r²SCAN gives Pr12Ni6Ge (Im-3) an atomic volume of 26.8 Å3/atom.
r²SCAN+rVV10 predicts that hexagonal antiperovskite Ba3SbN has an atomic volume of 32.5 Å3/atom.
r²SCAN gives Cu2Al2Te3S (C2) an atomic volume of 24.8 Å3/atom.
r²SCAN+rVV10 predicts that PrNdTe (I4/mmm) has an atomic volume of 30.3 Å3/atom.
r²SCAN predicts that Ta2Sb4O11 (P-1) has an atomic volume of 14.8 Å3/atom.
r²SCAN predicts that La3ZnCrS7 (P63) has an atomic volume of 23.2 Å3/atom.
r²SCAN+rVV10 predicts that MgHg2Te3 (Cc) has an atomic volume of 34.3 Å3/atom.
r²SCAN gives Hf5C4N (R-3m) an atomic volume of 12.3 Å3/atom.
r²SCAN gives Ag2InGaSe4 (I-42m) an atomic volume of 26.4 Å3/atom.
r²SCAN gives HfIrCu (Cmcm) an atomic volume of 16.1 Å3/atom.
r²SCAN predicts that Ni5Al6 (Immm) has an atomic volume of 12.5 Å3/atom.
r²SCAN+rVV10 predicts that dibismuth triselenide (Bi2Se3) (C2/m) has an atomic volume of 28.9 Å3/atom. In experiments on Bi2Se3 (R-3m), the volume is 28.38 Å³/atom (diffraction).
r²SCAN predicts that calcium ferrite-type MgAl2O4 (Pnma) has an atomic volume of 8.5 Å3/atom. In the lab, MgAl2O4 (Fd-3m) shows a volume of 9.87 Å³/atom (diffraction).
r²SCAN predicts that Fe3GaSi2 (P6/mmm) has an atomic volume of 13.5 Å3/atom.
rev-vdW-DF2 gives SrBiO2Cl (Cmcm) an atomic volume of 20.0 Å3/atom.
r²SCAN+rVV10 predicts that Bi3AsS3 (P21/m) has an atomic volume of 27.1 Å3/atom.